First-principles data

Task: estimate the r2SCAN+SOC result for a Zn atom occupying a Ga lattice site (site 2 of 2) in Ga3Sc9O2 (P-3m1, No. 164) (on 1 of 6 sublattice sites).
Answer: density of states within about 0.4 eV of the Fermi level 0.821 states/eV per atom

Task: estimate the HSE12 result for an atomically thin sheet of Hf3S5Te (P31m, No. 157) (4-layer slab).
Answer: calculated band gap 1.70 eV

Task: estimate the GAM result for an Al atom occupying a Tl lattice site in TlSr2SbO6 (R-3, No. 148) (on 1 of 4 sublattice sites).
Answer: substitution energy -3.90 eV

Task: estimate the DFT-PBEsol result for an In atom occupying a Ge lattice site in Hg2CuTi-type CoMn2Ge (on 1 of 8 sublattice sites) (remark: doubtful).
Answer: lattice constant a 5.682 Å, mean distance from the doped site to its 8 nearest neighbours 2.562 Å and change in volume per atom 1.863 %

Task: estimate the SCAN+rVV10 result for KCoCl3 (P63/mmc) (remark: doubtful: it includes the strain energy of another functional's geometry).
Answer: formation energy -1.55 eV per atom

Task: estimate the DFT-r2SCAN result for AuAsO3 (C2/m).
Answer: lattice constant a 4.978 Å, lattice constant b 8.405 Å and lattice constant c 6.331 Å

Q: What does DFT-HSE06 give for Ga substituting for Au (6-fold site) in Au3Sb2 (P21/c) (1 in 18)?
A: The density of states within about 0.4 eV of the Fermi level is 0.312 states/eV per atom.

Task: estimate the DFT-r2SCAN result for a neutral Sc antisite on the W site in Ru5WSc4 (P4/mmm, No. 123) (40-atom supercell, referenced to the pure elements).
Answer: formation energy -1.84 eV

Task: estimate the DFT-r2SCAN result for CdZn2PbSSe3 (Pmm2, No. 25) (remark: doubtful: the cell and its end members may not have kept one structure).
Answer: energy of mixing from PbCd3SSe3 and PbZn3SSe3 in the Pmm2 structure 13.64 meV/atom

Q: What does MS-PBEl give for the (001) surface of Ir4InSe8 (F-43m) (15.9 Å film)?
A: The density of states within about 0.2 eV of the Fermi level is 0.491 states/eV per atom.

Task: estimate the DFT-PBEsol result for Sc3Se2S(100) surface (Immm, No. 71) (thickness t = 5.6 Å).
Answer: surface energy 1.00 J/m²

Q: What does vdW-DF-cx give for the (11-20) surface of Ir2PdNi (R-3m) (5.4 Å film)?
A: The work function is 4.85 eV.

Q: What does DFT-r2SCAN give for a neutral vacancy on the Ca sublattice in Zn4AgCa2Ge3 (P-4m2, No. 115) (supercell of 30 atoms)?
A: The density of states within about 0.4 eV of the Fermi level is 0.281 states/eV per atom.

Task: estimate the DFT-PBEsol result for NiYGe2(100) surface (Cmcm, No. 63) (thickness t = 6.1 Å).
Answer: work function 4.22 eV

Q: What does r2SCAN+rVV10 give for P substituting for Te (next to 3 Pd) in HfPdTe4 (P-3m1) (1 in 16)?
A: The density of states within about 0.4 eV of the Fermi level is 0.306 states/eV per atom.

Q: What does PET-OMAD-S (machine-learned potential) give for a neutral S antisite on the N site in Y4CNS2 (P-3m1, No. 164) (32-atom supercell, referenced to the pure elements)?
A: The formation energy is -0.10 eV.

Task: estimate the DD-r2SCANH result for a Co atom occupying a Zn lattice site in ZnSiO3 (zinc metasilicate) (Ibam, No. 72) (on 1 of 8 sublattice sites).
Answer: calculated widest gap near the Fermi level 7.132 eV, calculated gap between filled and empty levels 7.132 eV, net spin moment of the cell 3 μB and largest spin moment on one atom 2.688 μB

Task: estimate the DFT-PBEsol result for Pd5Pt2Fe2(010) surface (C2/m, No. 12) (thickness t = 7.6 Å).
Answer: surface energy 2.14 J/m²

Q: What does DFT-PBEsol give for Hf3Si2 (P4/mbm, No. 127)?
A: The density of states within about 0.4 eV of the Fermi level is 0.641 states/eV per atom.

Q: What does DFT-r2SCAN give for Zn3Hg3SeS3Te2 (Cm, No. 8)?
A: The hole mass (harmonic mean over directions) is 0.145 m_e and the energy of mixing from Hg3Zn3Se4Te2 and Hg3Zn3S4Te2 in the Cm structure is -0.081 meV/atom.

Task: estimate the DFT-PBEsol result for a Na atom occupying a Ca lattice site (20-fold site) in GaNi2Ca (C2/m, No. 12) (on 1 of 9 sublattice sites).
Answer: substitution energy 1.15 eV

Task: estimate the DFT-HSE06 result for a Nb atom occupying a Si lattice site in orthorhombic beryllium silicon nitride (Pna21, No. 33) (on 1 of 8 sublattice sites).
Answer: substitution energy 3.46 eV

Task: estimate the PET-OMat-S (machine-learned potential) result for IrPdW6 (Pm-3, No. 200).
Answer: volume 15.9 Å³ per atom

Q: What does DFT-PBEsol give for Ti6O (Cmmm)?
A: The volume is 14.5 Å³ per atom.
Measurements on Ti6O (P-31m) find a volume of 15.43 Å³/atom (diffraction).